DFT results

| crystal | symmetry | system | functional | remark | volume [Å³/atom] | expt. |
|---|---|---|---|---|---|---|
| BaAg2SnS3Se | P1 | - | DFT (PBEsol) | - | 25.0 | - |
| hexagonal Sc3In | P63/mmc | - | r2SCAN+SOC | - | 23.2 | volume = 23.13 Å³/atom (diffraction) |
| Li2CdZnSb2 | R3m | - | DFT-LDA | - | 22.0 | - |
| W2Ti2S7Se | P3m1 | - | GFN1-xTB (tight binding) | doubtful: it relaxed to a cell whose proportions differ from the given one's by over 8% | 17.1 | - |
| Cd5S2Se2Te | R3m | - | Stillinger-Weber (force field) | - | 27.6 | - |
| RbAgPbF6 | P312 | - | r2SCAN meta-GGA | - | 20.5 | - |
| AlBiS2 | C2/c | - | MACE-MPA-0 (machine-learned potential) | - | 22.3 | - |
| CdZn2Te3 | P3m1 | P = 1.5 GPa | Stillinger-Weber (force field) | - | 29.3 | - |
| NaIn3P2Se2 | P-4m2 | - | DFT (PBEsol) | - | 27.8 | - |
| Sr2Cd3O5 | Cmmm | - | PET-OMat-S (machine-learned potential) | - | 16.6 | - |
| Ba2Cd3AgGe4 | C222 | - | DFT (PBEsol) | - | 23.6 | - |
| MgTa3B8 | P6/mmm | - | PET-OMat-S (machine-learned potential) | - | 9.3 | - |
| cubic magnesium silicide | - | (111) in-plane biaxial strain of +2% | DFT (PBEsol) | - | 21.8 | unstrained Mg2Si (Fm-3m): volume = 21.22 Å³/atom (diffraction) |
| Sc2InAlGa2N6 | Pm | - | r2SCAN+D3(BJ)-ATM | - | 10.3 | - |
| HgSn2ZnTe4 | C2/m | - | DFT (PBEsol) | - | 27.6 | - |
| Sc4BiSb3S4 | I4mm | - | r2SCAN meta-GGA | - | 23.1 | - |